DFT results

When a 2D sheet of PbO is calculated with HSE06, the electron affinity (EA) is 1.77 eV.
We ran GGA-PBEsol on Ga3AlO6 (Cm, monoclinic) (+3% uniaxial strain along [001], other dimensions held) and found that its effective mass of electrons is 0.26 m_0.
We ran LDA (VWN) on NiAs-type CrSb and found that its density of states within about 0.2 eV of the Fermi energy is 0.639 states/eV per atom, its average v_F is 4.144 10⁵ m/s, its spin polarisation near the Fermi level is 20.04 % and its maximum site-projected spin moment is 2.391 μ_B. In the lab, CrSb (P63/mmc) shows an ordered moment of 2.7 μB (B8_1 (NiAs type), for Cr, given as 2S, below Neel point, neutron diffraction).
When a 2D sheet of Sn2Ge2SeTe3 (-0.8% biaxial strain in its plane) is calculated with rev-vdW-DF2, the strain energy is 0.991 meV atom⁻¹ and the average in-plane stress (tensile positive) is -0.857 N/m.
We ran GGA-PBEsol on Ta5Nb (P2/m, monoclinic) (+0.5% biaxial strain in the (001) plane) and found that its calculated E_gap is 0.00 eV.
We ran PBE+D3(BJ) on TiSiS2 (Pmm2, orthorhombic) and found that its maximum first-shell Ti–neighbour separation r_max is 2.517 angstrom.
We ran GGA-PBEsol on zinc blende CuCl (+4.5% uniaxial strain along [110]) (remark: without LO-TO splitting) and found that its highest-frequency Γ mode without LO–TO splitting is 175 cm^-1. In the lab, unstrained CuCl (F-43m) shows a highest zone-centre phonon of 173 cm⁻¹ (single crystal, 80 K, Raman).
We ran GGA-PBEsol on NaO (P-62m, hexagonal) (remark: without LO-TO splitting) and found that its highest-frequency Γ mode without LO–TO splitting is 869 cm^-1. When it is measured, the highest zone-centre phonon is 794 cm⁻¹ (powder, Raman).
When rhombohedral BiFeO3 (at 20 GPa) is calculated with LDA+U, the net magnetization is 0.00 μB/atom. When BiFeO3 (perovskite) is measured, the saturation moment per atom is 0.01 μB (in a saturating field, 5 K, weak ferromagnetism of canted antiferromagnet, epitaxial film, SQUID magnetometry).
When Li2HgSiTe4 (I-42m, tetragonal) is calculated with MACE-MPA-0+D3(BJ) (machine-learned potential), the minimum optical phonon frequency ω_min at the Γ point (imaginary modes negative) is 29.69 cm^-1.
When BeAl (P-6m2) is calculated with GGA-PBE, the density of states within about 0.2 eV of the Fermi energy is 0.394 states/eV per atom and the average v_F is 11.47 10⁵ m/s.
We ran GGA-PBE on InNa3O2 (Pmmm) and found that its volume is 18.1 Å3/atom.
We ran GGA-PBE on a sheet of SbVS4 (on the lattice of SbVSe4) and found that its density of states within about 0.2 eV of the Fermi energy is 0.447 states/eV per atom, its spin polarisation near the Fermi level is 45.96 % and its maximum site-projected spin moment is 0.464 μ_B.
We ran GGA-PBEsol on SnSi3Ge4 (Pmm2, orthorhombic) (-1.5% biaxial strain in the (001) plane) and found that its strain energy is 4.480 meV atom⁻¹ and its avg. in-plane stress (+ = tension) is -2.062 GPa.
We ran GGA-PBE on BiAsSe4 (I41/a, tetragonal) and found that its volume is 28.3 Å3/atom.
When TiMoN2 (P-6m2, hexagonal) (-3% biaxial strain in the (10-10) plane) is calculated with optB88-vdW, the density of states within about 0.2 eV of the Fermi energy is 0.382 states/eV per atom and the average v_F is 2.347 10⁵ m/s.
When InGaSb2 (P3m1) (on the lattice of InAlSb2) is calculated with GGA-PBEsol, the average nearest-neighbor distance is 2.709 angstrom and the ⟨d⟩ from the Ga site to its 4 NNs is 2.700 angstrom.
When CdSn2ZnO4 (Imm2, orthorhombic) is calculated with r2SCAN+rVV10 (remark: doubtful: it includes the strain energy of another functional's geometry), the heat of formation is -1.27 eV atom⁻¹.
When Ga5As3Sb2 (Cm, monoclinic) is calculated with PBE0, the calculated E_g^dir is 1.541 eV. In experiments on GaAs0.6Sb0.4 (alloy, F-43m), the band gap is 0.95 eV (298 K, E0 transition; flash-evaporated films and bulk samples, optical measurement).
We ran PBE+U on WVO4 (Pna21, orthorhombic) and found that its volume is 11.3 Å3/atom.
When Ta2NbC3 (P-3m1, trigonal) is calculated with SevenNet-0 (machine-learned potential), the volume is 11.3 Å3/atom.
We ran GGA-PBE on hcp Pb (P63/mmc) and found that its density of states within about 0.2 eV of the Fermi energy is 0.579 states/eV per atom, its polarization-averaged intraband plasma energy is 8.364 eV, its ħω_p,ab is 8.210 eV, its intraband plasma frequency ω_p (E ∥ c) is 8.664 eV, its ρ × λ (directional average) is 8.858 10⁻¹⁶ Ω m² and its product of resistivity and electron mean free path in the ab plane is 9.236 10⁻¹⁶ Ω m². In the lab, Pb (Fm-3m) shows a plasma energy of 7.36 eV (from a Drude fit to permittivity) and a plasma energy of 7.36 eV (Drude fit by eye to infrared optical constants).
We ran RPBE on IrRhCo2 (R-3m, rhombohedral) (remark: doubtful: it includes the strain energy of another functional's geometry) and found that its heat of formation is 0.10 eV atom⁻¹.
We ran GGA-PBE on trigonal Te (P3121) (-1% biaxial strain in the (0001) plane) and found that its minimum optical phonon frequency ω_min at the Γ point (imaginary modes negative) is 81.60 cm^-1.
We ran PBE+D3(BJ) on γ-GaSe (R3m, rhombohedral) and found that its G_H is 19.52 GPa, its Young's modulus E in the Hill approximation is 48.50 GPa and its relative total energy (P-6m2 phase taken as zero) is -0.66 meV atom⁻¹.
When TiSe2O6 (P21/c) (+3% biaxial strain in the (100) plane) is calculated with r2SCAN+D3(BJ)-ATM, the strain energy is 4.894 meV atom⁻¹ and the avg. in-plane stress (+ = tension) is 1.691 GPa.
When PtAg3 (Pm-3m, cubic) (+2.25% biaxial strain in the (001) plane, other dimensions held) is calculated with SevenNet-l3i5 (machine-learned potential) (remark: without LO-TO splitting), the highest-frequency Γ mode without LO–TO splitting is 150 cm^-1.
We ran GGA-PBEsol on SrTiO3 (P4mm, tetragonal) (-0.8% biaxial strain in the (001) plane) and found that its calculated E_gap is 1.89 eV. Experimentally, unstrained SrTiO3 (Pm-3m) has a band gap of 3.2 eV (powder, photoelectrochemical photocurrent spectrum).
We ran MACE-MPA-0 (machine-learned potential) on GdPt3 (Pm-3m, cubic) and found that its volume is 18.0 Å3/atom. In the lab, it shows a volume of 17.12 Å³/atom (diffraction).
When galena (PbS) (Fm-3m) (-0.75% biaxial strain in the (001) plane) is calculated with GGA-PBE (remark: doubtful), the minimum optical phonon frequency ω_min at the Γ point (imaginary modes negative) is 45.43 cm^-1.
When Ca2In2O5 (Ima2, orthorhombic) (on the lattice of Sr2In2O5) is calculated with HSE06@PBE (remark: doubtful: the cells may differ in a second way, such as a distortion that only some of them made, so their differences needn't come from the stated change), the calculated E_g^dir is 2.105 eV.
We ran PET-MAD-S 1.6 (machine-learned potential) on Ga2AlAs2Sb (Imm2, orthorhombic) and found that its heat of formation is -0.38 eV atom⁻¹.